- AgAsHgO4 (space group I-4): HSE (remark: doubtful: two programs disagree under PBEsol) enthalpy of formation -0.76 eV atom⁻¹
- GaInLu2N4 (space group Amm2): mBEEF harmonic average of the effective mass of holes over crystal directions 1.099 mₑ
- GaO4Ta (space group C2/m): HSE calculated energy gap 5.82 eV; vs expt.: GaO4Ta (P2/c): band gap 4.61 eV (powder, diffuse reflectance)
- P2S3 (space group R-3m): MN12-SX calculated energy gap 0.71 eV
- GaPd3 (space group Pm-3m): SCAN V/N 14.5 Å³/atom
- GeSi4 (space group I-4m2), under an applied pressure of 1.5 GPa: GFN1-xTB (tight binding) (remark: without LO-TO splitting) maximum zone-center phonon frequency (no LO-TO splitting) 453 cm^-1
- W4S3Se5 (space group P3m1), +2.4% biaxial strain in the (0001) plane: r²SCAN+D3(BJ) a-axis lattice constant 3.325 angstrom, c 25.42 angstrom, theoretical density 8.367 g/cm^3, average nearest-neighbour interatomic distance 2.486 angstrom, smallest first-neighbour distance of selenium 2.534 angstrom, distance from selenium to the furthest atom in its first coordination sphere 2.541 angstrom
- FeNi4Rh (space group Amm2): HSE (remark: doubtful: the cell isn't fully relaxed) calculated energy gap 0.00 eV
- HfReTi2 (space group Immm): HSE lowest optical phonon frequency at Γ (imaginary shown as negative) 102.1 cm^-1
- AlCu4GaS6 (space group Cm): GGA-PBEsol longitudinal sound velocity v_l (polycrystalline) 5.558 km s⁻¹, transverse elastic wave velocity in the polycrystal 2.667 km s⁻¹, Debye temperature Θ_D from the average sound velocity 342.1 K
- Mo2NiRh (space group I4/mmm): PET-OMat-S (machine-learned potential) isotropic shear modulus μ (Hill approximation) 100.9 GPa, Hill Young's modulus E_H 265.7 GPa, elastic modulus C11 303.2 GPa, elastic modulus C12 219.8 GPa, elastic modulus C13 196.9 GPa, elastic modulus C33 344.3 GPa
- Nb2S2Se4Sn (space group P3m1): HSE06+D3(BJ) enthalpy of formation -0.79 eV atom⁻¹
- CsRbS4Sc2 (space group P-6m2): GGA-PBEsol harmonic average of the effective mass of holes over crystal directions 0.608 mₑ, isotropic shear modulus μ (Hill approximation) 31.33 GPa, Hill Young's modulus E_H 78.08 GPa, elastic modulus C11 90.27 GPa, elastic modulus C12 30.98 GPa
- BGa2Ru2Y (space group P4/mmm): SevenNet-l3i5 (machine-learned potential) bulk modulus 139 GPa
- wurtzite GaN (space group P63mc), +3% biaxial strain in the (11-20) plane: Tersoff (force field) V/N 11.8 Å³/atom; vs expt.: unstrained GaN (P63mc): volume 11.52 Å³/atom (diffraction)
- rock-salt PbSe (space group Fm-3m), -1% biaxial strain in the (110) plane: r²SCAN+rVV10 lowest optical phonon frequency at Γ (imaginary shown as negative) 41.99 cm^-1
- AgCdCuS3SeSn (space group P1), (010) plane strained biaxially by -1.5%: HISS calculated min. direct gap 1.699 eV, energy relative to the unstrained structure 2.627 meV atom⁻¹, avg. in-plane stress (+ = tension) -1.190 GPa
- Ge3Si11 (space group R3m), uniaxial strain ε = +2.4% along [1-100]: HSE V/N 20.9 Å³/atom
- Pb2Se3Sn (space group P-3m1): GGA-PBEsol isotropic shear modulus μ (Hill approximation) 30.96 GPa, Hill Young's modulus E_H 77.97 GPa, elastic modulus C11 93.30 GPa, elastic modulus C12 26.36 GPa, elastic modulus C13 42.04 GPa, elastic modulus C33 78.24 GPa
- Mg2O4Ti (space group C2/m): CAM-B3LYP calculated min. direct gap 7.501 eV
- Al3Ru6TaZr2 (space group Cmmm): PET-OMAD-S (machine-learned potential) lowest optical phonon frequency at Γ (imaginary shown as negative) 110.8 cm^-1
- TiPdSi (space group P-62m): GGA-PBEsol enthalpy of formation -0.89 eV atom⁻¹
- BrF3PdTl2 (space group Amm2): GGA-PBEsol bulk modulus 22 GPa
- ErZrTi2P2 (space group I4mm): GGA-PBEsol enthalpy of formation -1.17 eV atom⁻¹